DFT results

We ran RPBE on orthorhombic MoW (Cmmm) and found that its volume is 16.2 Å³ per atom. We ran PET-OMat-S (machine-learned potential) on monoclinic Pt₂S₂SeTe (Pm) (remark: doubtful: it includes the strain energy of another functional's geometry) and found that its formation energy is -0.23 eV per atom. We ran DFT (LDA) on tetragonal PdVGe (P4/nmm) and found that its density of states within about 0.2 eV of the Fermi level is 0.982 states/eV per atom. We ran DFT-PBE on HfSiC2 (P63mc) and found that its formation energy is -0.13 eV per atom. When δ-SnAu (+1.5% shear deformation between [0001] and [11-20]) is calculated with DFT-PBEsol, the lowest optical phonon at the zone centre (negative if imaginary) is 53.35 cm⁻¹. We ran DFT-PBE on monoclinic GaInPAs (Cm) (under biaxial strain of -1.5% in the (001) plane) (remark: doubtful: the gap is so narrow that the bands may be inverted) and found that its hole mass (harmonic mean over directions) is 0.054 m_e. When monoclinic Au₃RbS₂ (C2/m) is calculated with DFT-PBE, the formation energy is -0.34 eV per atom. When hexagonal lanthanum oxide (P6/mmm) is calculated with DFT-r2SCAN, the volume is 22.8 Å³ per atom. In the lab, La2O3 (Ia-3) shows a volume of 18.62 Å³/atom (diffraction). When trigonal Cd₃Mg₃S₅Se (P3m1) (in the unit cell of Mg₃Zn₃S₅Se) is calculated with HSE06@PBE, the calculated smallest direct gap is 2.324 eV. When rhombohedral Nb₂Ti₃CN₄ (R3m) (+2% [0001] uniaxial strain) is calculated with PET-OMAD-S (machine-learned potential), the volume is 10.0 Å³ per atom. We ran DFT-PBE on AgGaS2 (R3m) and found that its calculated band gap is 0.60 eV. As measured, AgGaS2 (I-42d) has a band gap of 2.7 eV (300 K, thermal gap). We ran DFT-PBE on trigonal La₂NAs (P3m1) and found that its calculated smallest direct gap is 1.317 eV.